{"formula": "Y4PbGe7", "sg": "Cm", "xc": "PBEsol", "remark": "doubtful", "density of electronic states g(E) within roughly 0.4 eV on either side of the Fermi level [states/eV per atom]": 0.452}
{"formula": "Cu3Si2", "sg": "R-3m, No. 166", "xc": "PET-OMAD-S (machine-learned potential)", "stiffness matrix element C44 [GPa]": 63.01, "Poisson's ratio (Hill)": 0.372, "polycrystalline longitudinal elastic wave velocity vl [km s⁻¹]": 5.151, "shear sound speed (polycrystalline) [km s⁻¹]": 2.325, "θD^el [K]": 339.2}
{"formula": "Cs2MgICl3", "sg": "Immm", "xc": "EV93", "mean electronic dielectric constant ε∞": 2.679, "polarization-averaged long-wavelength refractive index": 1.637}
{"formula": "Ge2SSe3", "sg": "Pm, No. 6", "xc": "mTASK", "calculated band-gap energy [eV]": 0.6}
{"formula": "sodium metaborate", "sg": "Cc, No. 9", "xc": "PBEsol", "remark": "without LO-TO splitting", "ω_max(Γ) [cm^-1]": 1441}
{"formula": "gallium tantalate", "sg": "Cmmm, No. 65", "case": "+2% uniaxial strain parallel to [100]", "xc": "HSE06", "calculated band-gap energy [eV]": 3.5, "expt.": "unstrained GaTaO4 (P2/c): band gap = 4.61 eV (powder, diffuse reflectance)"}
{"formula": "Ti3CoIr2Al6", "sg": "Cmmm, No. 65", "case": "under an applied pressure of 15 GPa", "xc": "r2SCAN", "remark": "without LO-TO splitting", "ω_max(Γ) [cm^-1]": 423}
{"formula": "SrZrSb", "sg": "I4/mmm, No. 139", "xc": "HSE06", "lowest optical phonon frequency at Γ (imaginary shown as negative) [cm^-1]": 78.68}
{"formula": "CaRuPdIn", "sg": "F-43m, No. 216", "xc": "HISS+SOC", "density of electronic states g(E) within roughly 0.2 eV on either side of the Fermi level [states/eV per atom]": 0.411, "average electron speed at the Fermi level [10⁵ m/s]": 6.781}
{"formula": "MgO2", "sg": "Pa-3", "xc": "HSE06+BSE", "binding energy E_bind of the lowest momentum-direct exciton [eV]": 3.962, "optical gap (lowest bright exciton) [eV]": 5.338}
{"formula": "Hf2S3Te", "sg": "Pm", "xc": "r2SCAN", "remark": "doubtful: it includes the strain energy of another functional's geometry", "E_form [eV per atom]": -1.6}
{"formula": "SnSi5", "sg": "I-4m2, No. 119", "case": "+1.2% uniaxial strain parallel to [110]", "xc": "PBEsol", "lowest optical phonon frequency at Γ (imaginary shown as negative) [cm^-1]": 80.01, "Tr(κL)/3 at 300 K [W/(m·K)]": 37.52, "phonon thermal conductivity perpendicular to the c-axis at 300 K [W/(m·K)]": 44.06, "mean κ_lat of the monoisotopic crystal at T = 300 K [W/(m·K)]": 40.54}
{"formula": "YTlSe2", "sg": "P6_3/mmc, No. 194", "xc": "PBEsol", "static dielectric constant": 22}
{"formula": "BeZnGe2Bi4", "sg": "I-4, No. 82", "xc": "PBEsol", "E_form [eV per atom]": 0.2}
{"formula": "Sr2Lu2AgAuS6", "sg": "Amm2, No. 38", "xc": "HSE06", "harmonic mean of the directional hole effective masses [m0]": 0.596, "highest phonon frequency at q = 0 for the cell used in the calculation [cm^-1]": 313.5, "mixing energy relative to SrLuAuS3 and SrLuAgS3 in the Cmcm structure [meV atom⁻¹]": -0.681}
{"formula": "Hf3TiCN3", "sg": "Pm-3m, No. 221", "xc": "SevenNet-l3i5 (machine-learned potential)", "lowest optical phonon frequency at Γ (imaginary shown as negative) [cm^-1]": 120.2}
{"formula": "MgZnS2", "sg": "P3m1", "case": "+1% uniaxial strain along [1-100]", "xc": "MS1", "energy relative to the unstrained structure [meV atom⁻¹]": 0.597, "axial stress under uniaxial loading (tensile positive) [GPa]": 0.884}
{"formula": "Pb3S2Se", "sg": "Cmcm, No. 63", "xc": "r2SCAN", "cell volume per atom [Å3/atom]": 28}
{"formula": "B4CO4", "sg": "I-4", "xc": "r2SCAN", "cell volume per atom [Å3/atom]": 7}
{"formula": "TiPtCu2", "sg": "I4/mmm, No. 139", "xc": "OFR2", "E_form [eV per atom]": -0.4}
{"formula": "In4AlGaAs4Sb2", "sg": "P1, No. 1", "xc": "PBEsol", "remark": "doubtful: it relaxed to a cell whose proportions differ from the given one's by over 8%", "arithmetic mean of the Voigt and Reuss shear moduli [GPa]": 27.26, "Hill-averaged Young's modulus [GPa]": 70.03, "highest phonon frequency at q = 0 for the cell used in the calculation [cm^-1]": 332.2, "mixing energy relative to In2AlAs2Sb and In2GaAs2Sb in the Cm structure [meV atom⁻¹]": 0.399, "Poisson's ratio (Hill)": 0.285, "Vickers hardness predicted by an empirical model [GPa]": 4.116}
{"formula": "Ca2MnO3", "sg": "Immm, No. 71", "xc": "BLYP", "cell volume per atom [Å3/atom]": 14}
{"formula": "Hf2GaC", "sg": "R-3m, No. 166", "xc": "PBEsol", "θD^el [K]": 382.1}
{"formula": "Al2InGaTe2SeS", "sg": "Cm", "xc": "PET-OMat-S+D3(BJ) (machine-learned potential)", "cell volume per atom [Å3/atom]": 28}
{"formula": "BaCaF2", "sg": "R-3m, No. 166", "xc": "r2SCAN", "a-axis lattice constant [angstrom]": 4.392, "unit-cell parameter c [angstrom]": 18.90, "mass per unit volume [g/cm³]": 3.397, "avg. NN distance rNN [angstrom]": 2.358, "min. Ca–1NN distance [angstrom]": 2.247, "distance from Ca to its farthest first-shell neighbor [angstrom]": 2.247}
{"formula": "Y2GaAlN4", "sg": "P3m1, No. 156", "xc": "HSE12s", "calculated minimum direct energy gap [eV]": 2.987}
{"formula": "BeAl2Te3Se", "sg": "P1, No. 1", "case": "+3% uniaxial strain parallel to [100]", "xc": "HSE06", "calculated minimum direct energy gap [eV]": 2.451}
{"formula": "YSc2In3Te6", "sg": "C2/m, No. 12", "xc": "SevenNet-0 (machine-learned potential)", "cell volume per atom [Å3/atom]": 33}
{"formula": "Pb2Cd2S3Te", "sg": "Cm, No. 8", "case": "+0.8% uniaxial strain parallel to [010]", "xc": "LDA", "remark": "doubtful: it relaxed to a cell whose proportions differ from the given one's by over 8%", "energy relative to the unstrained structure [meV atom⁻¹]": 0.319, "axial stress under uniaxial loading (tensile positive) [GPa]": 0.534}
{"formula": "MoCoSi", "sg": "P-62m, No. 189", "xc": "MACE-MPA-0 (machine-learned potential)", "arithmetic mean of the Voigt and Reuss shear moduli [GPa]": 108.7, "Hill-averaged Young's modulus [GPa]": 286.4, "stiffness matrix element C11 [GPa]": 372.7, "stiffness matrix element C12 [GPa]": 159.2, "stiffness matrix element C13 [GPa]": 238.3, "stiffness matrix element C33 [GPa]": 349.8}
{"formula": "BiTlSe3", "sg": "R3m, No. 160", "xc": "rVV10", "remark": "doubtful: the gap is so narrow that the bands may be crossed or inverted", "calculated band-gap energy [eV]": 0.1}
{"formula": "ScCuHfS4", "sg": "Imma, No. 74", "xc": "HSE06", "calculated minimum direct energy gap [eV]": 0.895}